Computed values

Compound	Symmetry	Case	Functional	Remark	Result	experiment
Sc4InGa3N8	P3m1	neutral N vacancy (site 7 of 8), 48-atom cell	DD-r2SCANH	doubtful: the k-mesh, or the interpolation on it, may be too coarse	theoretical maximum gap around the Fermi energy 1.561 eV; net μ_spin per cell 0.500 μ_B; largest single-site spin moment (m_max) 0.052 μ_B	-
MgV2HfO6	R3	neutral O vacancy (site 1 of 2), 40-atom cell	r2SCAN	-	theoretical maximum gap around the Fermi energy 0.490 eV; theoretical HOMO-LUMO gap 0.113 eV	-
Ba2TiSnO6	Fm-3m, cubic	nitrogen substituting for oxygen (N(O)), 1 in every 24 substituted	HSE03	doubtful: the run may have ended in a false, metastable or unconverged electronic or spin state	theoretical maximum gap around the Fermi energy 2.723 eV; theoretical HOMO-LUMO gap 0.000 eV	-
ordered Mg0.2Cd0.8S0.6Se0.4	Cm, monoclinic	-	GW (G₀W₀@r2SCAN)	-	theoretical maximum gap around the Fermi energy 2.103 eV; theoretical HOMO-LUMO gap 2.103 eV	-
RbKAuSb	P21/m, monoclinic	neutral antisite gold on the potassium sublattice (Au(K)), 32-atom supercell	HSE06	-	theoretical maximum gap around the Fermi energy 1.480 eV; theoretical HOMO-LUMO gap 1.480 eV	-
Cd5SSe4	Cm	Al substituting for Cd (site 1 of 5), 1 in 15	PBEsol	-	theoretical maximum gap around the Fermi energy 0.576 eV; theoretical HOMO-LUMO gap 0.000 eV	-
GeSi5	Amm2, orthorhombic	tin substituting for germanium (Sn(Ge)), 1 in every 12 substituted	r2SCAN	-	theoretical maximum gap around the Fermi energy 0.525 eV; theoretical HOMO-LUMO gap 0.525 eV	-
epsilon-In2S3	-	chromium substituting for indium (Cr(In)), 1 in every 12 substituted	GW (G₀W₀@r2SCAN)	-	theoretical maximum gap around the Fermi energy 1.501 eV; theoretical HOMO-LUMO gap 1.501 eV	undoped In2S3 (beta, tetragonal, I41/amd): band gap = 2.0 eV (single crystal, optical absorption)